r2SCAN run on In4AlP3Sb2 (Imm2), at 2 GPa finished: calculated bandgap = 0.57 eV
PBEsol run on CsDyS2 (No. 166) finished: net magnetization = 1.25 μB per atom
HSE06 run on B7As3Sb4 (No. 146), -1.2% biaxial strain in the (0001) plane finished: perpendicular strain ε⊥ along the (0001) normal = 0.310 %
HSE06 run on ordered Hf0.25Ti1.75N2O (No. 44) finished: calculated smallest direct gap = 1.814 eV
LDA run on MnTiF6 (No. 225) (remark: doubtful) finished: effective mass of electrons = 2.21 m₀
HSE06 run on ordered Ba0.8Ca0.2O (No. 87) finished: formation energy per atom = -2.59 eV per atom
LDA run on V2Pt3 (No. 71), at 4.5 GPa finished: DOS within ~0.2 eV of EF = 0.823 states/eV per atom
HSE06+D3 run on SnGe2SSe5 (No. 8), +1.6% biaxial strain in the (001) plane finished: calculated smallest direct gap = 1.293 eV, total energy per atom referenced to zero strain = 5.684 meV per atom, direction-averaged in-plane stress σip (positive for tension) = 2.347 GPa
HSE06 run on LiCoSe2 (No. 166) finished: calculated bandgap = 1.15 eV
HSEsol+SOC run on NbRu5NiAl5 (No. 119) finished: atomic volume = 13.1 Å^3/atom
r2SCAN run on Ni4Cu3In3 (No. 10) finished: DOS within ~0.2 eV of EF = 0.548 states/eV per atom, Hill shear modulus = 33.65 GPa, Hill-averaged Young's modulus = 92.58 GPa, ν (Hill average) = 0.376, polycrystalline longitudinal elastic wave velocity vl = 4.454 km s⁻¹, polycrystalline transverse sound velocity = 1.987 km s⁻¹
WC run on K2TeCl4Br2 (I4/mmm) finished: effective mass of electrons = 0.54 m₀
PBEsol run on CsNaOsO4 (No. 82), -1% uniaxial strain along [001] finished: calculated bandgap = 1.11 eV
HSE03 run on ZnOsPd6 (No. 123) finished: calculated bandgap = 0.00 eV
OFR2 run on BaPdZn3 (No. 221), at 4 GPa finished: DOS within ~0.2 eV of EF = 0.491 states/eV per atom
HSE06 run on CdPbMg2O4 (Pmm2) finished: calculated smallest direct gap = 2.852 eV, median optical transition energy = 7.245 eV
r2SCAN run on ordered InP0.25As0.75 (No. 38) finished: polycrystalline transverse sound velocity = 2.381 km s⁻¹, θD from elastic constants = 260.9 K
SCAN run on ordered Mg0.25Cd0.25Hg0.5Se (No. 156), P3m1 order with 30% unlike pairs (remark: doubtful: it includes the strain energy of another functional's geometry) finished: energy difference ΔE with respect to the P3m1 arrangement having 20% dissimilar-atom pairs = 2.065 meV per atom
LDA run on AgAlS2 (No. 40) finished: atomic volume = 20.3 Å^3/atom [observed: AgAlS2 (P3m1): volume = 18.14 Å³/atom (diffraction)]
PBEsol run on zinc-blende BeSe (No. 216), -2% biaxial strain in the (111) plane finished: calculated bandgap = 2.28 eV [observed: unstrained BeSe (F-43m): band gap = 4.0 eV]
PBEsol run on ordered K0.5Na0.5Sr0.5Ca0.5Cl3 (No. 146) finished: atomic volume = 28.9 Å^3/atom
vdW-DF3-opt1 run on CdPb4Se5 (No. 139) finished: calculated smallest direct gap = 0.609 eV
PET-OMat-S (machine-learned potential) run on K2PbCl4 (No. 12) finished: compression modulus = 15 GPa
PET-OMAD-S (machine-learned potential) run on AuAg2Sb4 (No. 12) finished: atomic volume = 23.4 Å^3/atom